Computed values

WNbC (space group R3m) | DFT-PBE | atomic volume: 13.4 Å³ per atom
TiMoCu2 (space group Pmmm) | DFT-PBEsol | atomic volume: 13.4 Å³ per atom
WRu2Pt (space group Fm-3m) | DFT-PBEsol | atomic volume: 14.5 Å³ per atom
alpha-magnesium antimonide, -1% strain applied along the [11-20] axis | DFT-PBEsol | atomic volume: 25.7 Å³ per atom [measured: unstrained Mg3Sb2 (P-3m1): volume 26.18 Å³/atom (diffraction)]
cubic ordered RbI₀.₂₅Cl₀.₇₅ (space group Pm-3m) | DFT-PBE | atomic volume: 42.0 Å³ per atom
rock-salt sodium bromide (space group Fm-3m) | DFT (r2SCAN) | atomic volume: 26.1 Å³ per atom [measured: volume 26.64 Å³/atom (diffraction)]
hexagonal YGa₂ (space group P6/mmm) | DFT-PBEsol | atomic volume: 20.2 Å³ per atom [measured: volume 21.05 Å³/atom (diffraction)]
ZB gallium arsenide, biaxially strained by -2% in the (001) plane | DFT-PBEsol | atomic volume: 22.2 Å³ per atom [measured: unstrained GaAs (F-43m): volume 22.59 Å³/atom (diffraction)]